{"formula": "MoO3 (molybdenum oxide)", "sg": "P-1, no. 2", "xc": "DFT (r2SCAN)", "theoretical band gap [eV]": 1.29, "experimental value": "MoO3 (orthorhombic, Pnma): band gap = 3.03 eV (powder, UV-vis diffuse reflectance)"}
{"formula": "K2BaSnTe4", "sg": "I-42m", "xc": "hybrid DFT (HSE06)", "theoretical band gap [eV]": 1.63}
{"formula": "CoCrMoO6 (cobalt chromium molybdenum oxide)", "sg": "P42nm, no. 102", "xc": "r²SCAN+rVV10", "theoretical least direct gap [eV]": 0.17}
{"formula": "TaPt", "sg": "Pmma", "xc": "DFT (PBE)", "bulk modulus [GPa]": 245}
{"formula": "Cs2AgAuO2 (cesium silver gold oxide)", "sg": "Imm2, no. 44", "xc": "hybrid DFT (HSE06)", "theoretical band gap [eV]": 2.62}
{"formula": "Zr3Co5Al3", "sg": "P3m1", "xc": "DFT (PBE)", "volume [Å³/atom]": 14.8}
{"formula": "La3LuO4Br4", "sg": "P4mm, no. 99", "xc": "hybrid DFT (HSE06)", "theoretical least direct gap [eV]": 5.47, "density [g/cm³]": 5.76, "energy above competing phases [meV/atom]": 17}
{"formula": "Tl4BaSI4", "sg": "I4/m, no. 87", "xc": "DFT (r2SCAN)", "formation energy [eV/atom]": -1.04}
{"formula": "Nb3IrB4 (niobium iridium boride)", "sg": "Pmmm, no. 47", "xc": "DFT (PBE)", "density [g/cm³]": 9.66, "energy above competing phases [meV/atom]": 48, "cohesive energy [eV/atom]": 7.37, "states at Fermi level [per eV per atom]": 0.53}
{"formula": "LiCaAg2P2", "sg": "P-3m1", "xc": "DFT (r2SCAN)", "density [g/cm³]": 4.97, "cohesive energy [eV/atom]": 3.26, "states at Fermi level [per eV per atom]": 0.455}
{"formula": "MnTcCl6 (manganese technetium chloride)", "sg": "R3, no. 146", "xc": "r²SCAN+rVV10", "volume [Å³/atom]": 23.7}
{"formula": "Ba2IrTaS6 (barium iridium tantalum sulfide)", "sg": "P-3m1, no. 164", "xc": "r²SCAN+rVV10", "net magnetic moment [μB/atom]": 0.00}